DFT results

Compound; Space group; System; Theory; Formation energy [eV per atom]; experimental value
tetragonal tungsten disilicide; No. 139; -; rev-vdW-DF2; -0.3; formation enthalpy -22.2 kcal/mol (298 K, listed as formation energy)
NaCl-type thorium monocarbide; -; structure from r2SCAN relaxation; RPA; -0.4; formation enthalpy -126.4 kJ/mol (cubic, 298 K)
β-tungsten oxide (O₂₉W₁₀); -; -; SCAN; -2.3; formation enthalpy -16200 kJ/mol for W20O58 (monoclinic)
tetragonal gamma-lithium aluminum oxide; -; -; B3LYP; -3.1; formation enthalpy -1188 kJ/mol (298.15 K, isoperibol solution calorimetry)
CuRbSe₃Zr; No. 63; -; r2SCAN+D3; -1.3; -
Heusler Ru2MnGa; Fm-3m; -; MACE-MPA-0 (a learned potential that was trained on PBE), at its own relaxed structure and not DFT's; -0.3; -
AsBrHg₃S₄; No. 186; -; GGA-PBE; -0.2; -
Bi₂O₅Sr₂; No. 62; -; revPBE; -1.8; -
Co2TiSi; Fm-3m; -; DFT-LDA; -0.7; formation enthalpy -245 kJ/mol (give or take 0.018, at 298 K, by direct synthesis calorimetry)
Cs₄GeP₄Se₁₂; No. 29; -; vdW-DF-cx; -0.6; -
NbO₄Sb; No. 33; -; revPBE; -2.0; -
CuAl2-type iron digermanide; -; -; BLYP; 0.2; -
LiNbO3-type lithium tantalate; -; -; GGA-PBE; -2.7; formation enthalpy -1419.2 kJ/mol, or -2.9418 eV/atom (hexagonal, 298 K)
Dy2O3; Ia-3; -; rev-vdW-DF2; -3.8; formation enthalpy -446.8 kcal/mol (298 K)
TaPt3; P21/m; -; PET-MAD (a learned potential that was trained on r2SCAN), at its own relaxed structure and not DFT's; -0.8; -
RbPb2Br5; I4/mcm; -; optB88-vdW; -1.2; -